Simulation summary

Formula; Symmetry; System; Theory; Remark; Result; experiment
(010) monoclinic Fe2Co2Al7 surface; #12; t_film = 3.7 Å; PBEsol; -; "⟨dNN⟩ 2.322 angstrom; film thickness t from the outermost nuclear positions 2.764 angstrom; smallest interatomic separation 2.229 angstrom"; -
rhombohedral ScBiTe3; #160; isolated sheet, 1 monolayer; LDA; doubtful; E_vac − E_VBM 6.13 eV; -
Hf3Zr2SSe9; P3m1; -; PBEsol; -; "calculated largest energy gap near the Fermi level 0.291 eV; calculated E_LUMO − E_HOMO 0.291 eV"; -
orthorhombic TaNbWMo; #35; -; r2SCAN; doubtful; N(E) within ~0.4 eV of EF 0.673 states/eV per atom; -
tetragonal MoNi3Ga2; #123; -; TM; -; N(E) within ~0.4 eV of EF 0.695 states/eV per atom; -
(11-20) hexagonal MnNiSn surface; #194; t_film = 6.5 Å; HSE06; -; "N(E) within ~0.2 eV of EF 0.349 states/eV per atom; spin polarization near EF -24.37 %; maximum site-projected spin moment 4.359 Bohr magnetons"; -
tetragonal PoSe; #123; -; PBEsol+SOC; doubtful: it includes the strain energy of another functional's geometry; alloy formation energy referenced to the Pm-3m phases of polonium and selenium -20.05 meV atom⁻¹; -
monoclinic HfZr2Se3Te3; #8; isolated sheet, 1 monolayer; rVV10; -; ΔHf -0.94 eV/atom; -
cubic HfAu2Zn; #225; -; HSE06; -; calculated Eg 0.00 eV; -
trigonal Ru5Rh3Co4; #156; -; MACE-MPA-0 (machine-learned potential); -; "isotropic shear modulus μ (Hill approximation) 141.1 GPa; modulus of elasticity (Hill average) 360.3 GPa; single-crystal elastic constant C11 510.5 GPa; single-crystal elastic constant C12 178.5 GPa; single-crystal elastic constant C13 148.6 GPa; single-crystal elastic constant C33 453.4 GPa"; -
rock salt uranium monobismuthide; -; -; r2SCAN; -; "N(E) within ~0.4 eV of EF 0.963 states/eV per atom; spin polarization near EF 88.70 %; maximum site-projected spin moment 2.783 Bohr magnetons"; ordered moment = 3 μB (for U)
rhombohedral NbW3Al2N6; #146; C-on-N substitution (site 3 of 4), 16.7% C doping; r2SCAN; -; "length of lattice vector a 5.334 angstrom; length of lattice vector c 17.16 angstrom; mean dopant–nearest-neighbour distance 2.003 angstrom; volumetric strain based on volume per atom 1.960 %"; -